We ran HSE06 on CsHg2AlTe4 in I222 and found that its atomic volume is 41.1 Å³/atom.

We ran HSE06+D3(BJ) on trigonal NbS8WZr2 in P3m1, No. 156 and found that its E_form is -1.31 eV per atom.

We ran WC on cubic OPb in Pm-3m, No. 221 and found that its atomic volume is 15.7 Å³/atom. When OPb (P4/nmm) is measured, the volume is 19.83 Å³/atom (295 K, diffraction).

When cubic MgPtSn in F-43m, No. 216 is calculated with RPA@r²SCAN, the E_form is -0.69 eV per atom.

We ran PBEsol on Gd3AsO7 in C2221 and found that its mass density is 7.787 g/cc, its nearest-neighbor distance averaged over all atoms is 2.027 Å, its a is 7.342 Å, its unit-cell parameter b is 10.40 Å, its lattice constant c is 7.360 Å and its average distance from the As site to its 6 nearest neighbors is 1.878 Å.

We ran PET-MAD-S 1.6+D3(BJ) (machine-learned potential) on trigonal F6Na2Te in P-31c, No. 163 and found that its K_0 is 33 GPa.

When monoclinic HgN3 in P21/c, No. 14 is calculated with rev-vdW-DF2, the CBM effective mass is 1.72 m_0.

When monoclinic Bi4Hf2Ta3 in Cm, No. 8 is calculated with PET-MAD-S 1.6 (machine-learned potential), the E_form is 0.06 eV per atom.

We ran HSE06 on tetragonal FH5Rb2Sn in I4mm, No. 107 (+2.25% uniaxial strain along [100], other dimensions held) and found that its optical absorption threshold at 10 per micron is 5.554 eV, its R(589 nm) is 6.009 %, its RI at 589 nm is 1.649, its Im(ñ) at 589 nm is 0.000, its RI at 193 nm is 2.113 and its Im(ñ) at 193 nm is 0.422.

We ran MACE-MPA-0 (machine-learned potential) on TiTaFeCo in F-43m (-1% biaxial strain in the (001) plane) and found that its total energy per atom referenced to zero strain is 1.673 meV/atom and its mean in-plane stress (negative in compression) is -1.909 GPa.

We ran rVV10 on rhombohedral ordered Sn0.5Ge0.5Se0.5Te0.5 in R3m, No. 160 and found that its calculated energy band gap is 0.31 eV.

We ran SCAN+rVV10 on Ti3Al in P63/mmc (+5.4% shear strain between [1-100] and [0001]) and found that its total energy per atom referenced to zero strain is 9.904 meV/atom and its stress in shear is 3.496 GPa.

We ran GFN1-xTB (tight binding) on hexagonal RhRu7 in P-6m2, No. 187 (at 10 GPa) and found that its atomic volume is 15.0 Å³/atom.

We ran HSE06 on rhombohedral ordered Hg0.75Zn0.25S0.25Te0.75 in R3m, No. 160 and found that its K_0 is 45 GPa.

When tetragonal AgCu3Pd2 in P4/mmm, No. 123 is calculated with OFR2, the density of states within about 0.4 eV of the Fermi energy is 0.338 states/eV per atom.

We ran PBEsol on monoclinic HfN4VZr2 in Cm, No. 8 (-1.5% uniaxial strain along [100]) and found that its atomic volume is 10.8 Å³/atom.

We ran HSE06+D3(BJ) on monoclinic C12H6N2O2S2 in P21/c, No. 14 (at 6 GPa) (remark: doubtful) and found that its CBM effective mass is 1.26 m_0.

We ran rVV10 on 6R-Se2Ta in R3m, No. 160 (+1% biaxial strain in the (0001) plane) and found that its density of states within about 0.2 eV of the Fermi energy is 0.678 states/eV per atom, its total energy per atom referenced to zero strain is 2.370 meV/atom and its mean in-plane stress (negative in compression) is 1.652 GPa.

When orthorhombic MoNb2TaW12 in Fmmm, No. 69 (at 8 GPa) is calculated with HSE06, the calculated energy band gap is 0.00 eV.

When triclinic C26H26S2 in P-1, No. 2 (at 3 GPa) is calculated with r²SCAN+D3(BJ) (remark: without LO-TO splitting), the maximum zone-center phonon frequency (no LO-TO splitting) is 3247 1/cm.

We ran LDA on tetragonal MgRu3Ta8 in P4/mmm, No. 123 (remark: doubtful: it includes the strain energy of another functional's geometry) and found that its E_form is -0.06 eV per atom.

When orthorhombic Ag2O7Te2 in Imma, No. 74 is calculated with r²SCAN, the a is 7.291 Å, the unit-cell parameter b is 10.22 Å, the lattice constant c is 7.568 Å, the mass density is 6.867 g/cc, the nearest-neighbor distance averaged over all atoms is 1.992 Å and the minimum first-shell distance around Ag is 2.301 Å. In the lab, it shows a = 7.266, b = 10.143, c = 7.602 Å (on the paper's own axes).

We ran rev-vdW-DF2 on trigonal Pt2S2Se4Ti in P-3m1, No. 164 (+2% biaxial strain in the (0001) plane) and found that its density of states within about 0.2 eV of the Fermi energy is 0.435 states/eV per atom, its total energy per atom referenced to zero strain is 7.497 meV/atom and its mean in-plane stress (negative in compression) is 2.931 GPa.

We ran PBEsol on hexagonal AlC2Cr2Ti in P63/mmc, No. 194 and found that its density of states within about 0.4 eV of the Fermi energy is 0.684 states/eV per atom, its degree of spin polarisation around E_F is 13.12 %, its G_VRH is 140.5 GPa, its modulus of elasticity (Hill average) is 336.2 GPa, its C11 is 355.6 GPa and its C12 is 50.80 GPa. In experiments on it, the shear modulus is 133 GPa (ceramic) and the Young's modulus is 315 GPa (ceramic).